Crystal & Symmetry & Case & observed & Functional & Remark & Result \\
\hline
LaPt5 & #191 & -1.6% uniaxial strain parallel to [1-100] & - & optB88-vdW & - & energy relative to the unstrained cell 2.863 meV/atom; uniaxial stress, positive in tension -3.078 GPa \\
GeSi2 & #164 & +2.4% uniaxial strain parallel to [1-100] & - & PET-MAD-S 1.6 (machine-learned potential) & - & volume 21.2 Å³ per atom \\
Ge3Nb4Si5Ti4 & #6 & - & - & DFT (PBEsol) & - & formation energy -0.48 eV per atom \\
rutile O2V & - & - & formation enthalpy = -713 kJ/mol (tetragonal) & DFT (PBE) & - & formation energy -2.38 eV per atom \\
Al2As2GaP & #8 & +2.4% uniaxial strain parallel to [100] & - & DFT (PBE) & - & volume 23.0 Å³ per atom \\
Li2GeTeO6 & R3 & -1% biaxial strain in the (0001) plane & unstrained Li2GeTeO6 (R3): band gap = 4.65 eV (powder, diffuse reflectance) & PBE+D3(BJ) & - & computed band gap 1.73 eV \\
AuCuLi4Sb2 & #160 & +2% equibiaxial strain in (0001) & - & DFT (PBEsol) & - & lattice constant a 4.603 Å; lattice constant c 21.96 Å; density 6.575 g/cm³; mean distance to the nearest neighbour 2.721 Å; shortest distance from Li to its first shell of neighbours 2.690 Å; longest distance from Li to its first shell of neighbours 3.287 Å \\
ZnMg & P4/mmm & - & - & PET-OMAD-S (machine-learned potential) & doubtful & bulk modulus 53 GPa \\
gamma''-NbNi3 & - & - & NbNi3 (δ): formation enthalpy = -130 kJ/mol & SevenNet-l3i5 (machine-learned potential) & - & formation energy -0.30 eV per atom \\
IrMoO5 & Amm2 & +3.6% biaxial strain in the (001) plane & - & DFT (PBEsol) & - & density of states within about 0.2 eV of the Fermi level 0.330 states/eV per atom; energy relative to the unstrained cell 51.13 meV/atom; mean in-plane stress, positive in tension 16.75 GPa \\
GeO8SiSn2 & #6 & -1.5% equibiaxial strain in (001) & - & rigid-ion Morse (force field) & - & energy relative to the unstrained cell 5.659 meV/atom; mean in-plane stress, positive in tension -5.905 GPa \\
Mg2CdZnO4 & Pm & - & - & r2SCAN meta-GGA & - & volume 12.8 Å³ per atom \\
AlInO3 & #155 & -3.6% equibiaxial strain in (10-10) & - & MACE-MPA-0+D3(BJ) (machine-learned potential) & - & energy relative to the unstrained cell 28.50 meV/atom; mean in-plane stress, positive in tension -12.22 GPa \\
In2Al2SbAs3 & R3m & - & - & GFN1-xTB (tight binding) & - & lowest optical phonon at the zone centre (negative if imaginary) -37.00 cm⁻¹ \\
Fe2Mn9Pt & #123 & +3% uniaxial strain parallel to [100] & - & DFT-LDA & - & density of states within about 0.4 eV of the Fermi level 1.425 states/eV per atom; energy relative to the unstrained cell 8.717 meV/atom; uniaxial stress, positive in tension 8.584 GPa \\
Fe3Pt4Ni5 & Pmmm & +2.4% uniaxial strain along [001], other dimensions held & - & DFT-LDA & - & density of states within about 0.4 eV of the Fermi level 1.010 states/eV per atom; spin polarisation near the Fermi level -48.71 %; largest spin moment on one atom 2.970 μB \\
BiIPSb & #156 & - & - & PBE+D3(BJ) & - & formation energy -0.09 eV per atom \\
1T-HfS2 & P-3m1 & +2.4% biaxial strain in the (0001) plane & - & DFT-LDA & - & computed smallest direct gap 1.507 eV \\
Al2Sn & #164 & - & - & DFT (PBE) & - & density 4.568 g/cm³; mean distance to the nearest neighbour 2.911 Å; lattice constant a 3.182 Å; lattice constant c 7.159 Å; mean distance from the Sn site to its 12 nearest neighbours 3.149 Å \\
MgSiO3 & R32 & +1.2% uniaxial strain along [1-100] & unstrained MgSiO3 (enstatite, Pbca): band gap = 8.8 eV (300 K, normal-incidence specular reflectance) & HSE06@PBE & - & computed band gap 6.69 eV \\
K3P & #194 & - & - & DFT-LDA & - & hole mass (harmonic mean over directions) 1.509 m_e \\
Ge3Ni4Si & #6 & sheared by +2.4% between the [001] and [010] axes & - & r2SCAN meta-GGA & - & mean distance to the nearest neighbour 2.310 Å; shortest distance from Ge to its first shell of neighbours 2.319 Å; longest distance from Ge to its first shell of neighbours 2.835 Å \\
MoS2Se6W3 & #156 & -1.2% uniaxial strain parallel to [11-20] & - & GFN1-xTB (tight binding) & - & computed band gap 1.12 eV \\
In3P2Sb & #156 & (0001) in-plane biaxial strain of +2%, no out-of-plane cell relaxation & - & PET-OMAD-S (machine-learned potential) & - & energy relative to the unstrained cell 8.429 meV/atom; mean in-plane stress, positive in tension 2.291 GPa \\